We ran SevenNet-0 (machine-learned potential) on Ga substituting for Sn in Ca2SnO4 (Imma) (1 in 4) and found that its substitutional energy is 1.4 eV.
When the (10$\bar{1}$0) surface of In$_3$Pt$_2$RhMg$_3$ (P$\bar{6}$2m, hexagonal) (d$_{slab}$ = 20.0 Å) is calculated with r²SCAN (remark: doubtful: it includes the strain energy of another functional's geometry), the surface energy σ is 1.2 J/m2.
We ran r²SCAN on a neutral Rh vacancy defect (Vac$_\text{Rh}$) (site 1 of 2) in GaRh$_6$Hf (P4/mmm, tetragonal) (pure-element reservoirs, 32-atom supercell) and found that its E$_{form}$ is 2.0 eV.
When PdLa$_2$O$_2$ (I4/mmm, tetragonal) is calculated with r²SCAN, the conduction-band effective mass is 0.57 m_0.
When LiInSe2 (orthorhombic, Pna21) is measured, the band gap is 2.86 eV (direct). When lithium selenoindate (I4$_1$/amd, tetragonal) is calculated with HSE, the calculated E$_g$ is 1.1 eV.
When a sheet of CoPtSe4 is calculated with BLYP (remark: doubtful), the WF is 5.3 eV.
We ran PET-OMat-S (machine-learned potential) on a neutral Ti vacancy defect (Vac$_\text{Ti}$) (site 1 of 2) in Ru$_6$NbTa$_2$Ti$_3$ (I4/mmm, tetragonal) (pure-element reservoirs, 24-atom supercell) and found that its E$_{form}$ is 2.0 eV.
When Ag2RhAu (Cmmm) is calculated with MVS, the magnetic moment is 0.2 μB/atom.
We ran r²SCAN on Al$_7$P$_3$As$_4$ (P1, triclinic) and found that its unit-cell parameter a is 3.953 Å, its cell parameter along the b axis is 6.843 Å and its cell length c is 11.85 Å.
When the (10$\bar{1}$0) surface of Ga$_6$Ni$_2$Co (P$\bar{3}$m1, trigonal) (d$_{slab}$ = 13.8 Å) is calculated with GGA-PBEsol, the surface energy σ is 1.6 J/m2.
When ZnNi$_2$Co (R$\bar{3}$m, rhombohedral) is calculated with GGA-PBEsol, the volume per atom is 11 Å^3/atom.
Experimentally, bulk SrTiO3 (Pm-3m) has a smallest direct gap of 3.85 eV (spectroscopic ellipsometry at room temperature). We ran HSE on the (100) surface of strontium titanium trioxide (P2$_1$/m, monoclinic) (d$_{slab}$ = 5.4 Å) and found that its calculated smallest direct gap is 4.656 eV.
We ran HSE on MgPbSnSe3 (P3m1) and found that its ΔH$_f$ is -0.8 eV/atom.
We ran r²SCAN on a (101) film of YAuBi2 (about 8 Å thick ({112} on the underlying tetragonal axes), with Sn for the outermost Bi) (remark: doubtful: this method may have relaxed the cell to another structure than the given one) and found that its WF is 4.4 eV.
We ran BEEF-vdW on Pd$_3$Pt$_4$ (Immm, orthorhombic) and found that its calculated E$_g$ is 0.0 eV.
When the (100) surface of IrNb$_4$Ti$_4$ (I4/mmm, tetragonal) (d$_{slab}$ = 9.6 Å) is calculated with GGA-PBEsol, the N(E) within ~0.2 eV of E$_F$ is 1.171 states/eV per atom.
Experimentally, HfO2 (P21/c) has a volume of 11.53 Å³/atom (diffraction). When hafnium(IV) oxide (Pmn2$_1$, orthorhombic) is calculated with r²SCAN, the volume per atom is 11 Å^3/atom.
We ran HSE on the neutral He interstitial (He$_\text{i}$) in GaMnLa$_3$Se$_7$ (P6$_3$, hexagonal) (24 atoms per supercell) (remark: not the ground state) and found that its calculated max. energy gap near E$_F$ is 2.318 eV, its calculated HOMO-LUMO gap is 2.318 eV, its total magnetic moment per cell is 10 Bohr magnetons and its largest local magnetic moment (spin contribution) is 4.521 Bohr magnetons.
When the (010) surface of MoW$_2$Nb$_2$ (Fmm2, orthorhombic) (d$_{slab}$ = 9.0 Å) is calculated with HISS, the calculated E$_g$ is 0.0 eV.
When a neutral P vacancy defect (Vac$_\text{P}$) (site 2 of 3) in Ga$_8$P$_7$As (Fmm2, orthorhombic) (pure-element reservoirs, 32-atom supercell) is calculated with r²SCAN (remark: doubtful), the E$_{form}$ is 3.9 eV.
When substitutional Sn on the In site (Sn$_\text{In}$) in In$_2$Ti$_6$N (P4/mmm, tetragonal) (1 out of 8) is calculated with r²SCAN, the N(E) within ~0.4 eV of E$_F$ is 1.091 states/eV per atom.
When a neutral N-on-Ni antisite defect (N$_\text{Ni}$) in Ni$_2$W$_3$N (P4$_1$32, cubic) (pure-element reservoirs, 24-atom supercell) is calculated with optPBE-vdW (remark: doubtful: it includes the strain energy of another functional's geometry), the E$_{form}$ is 3.3 eV.
We ran GGA-PBEsol on RuNiLaBaO$_6$ (I$\bar{4}$, tetragonal) and found that its magnetic moment is 0.5 μB/atom.
When PtSnZrS$_6$ (Cm, monoclinic) is calculated with r²SCAN+rVV10, the average interlayer spacing is 5.832 Å.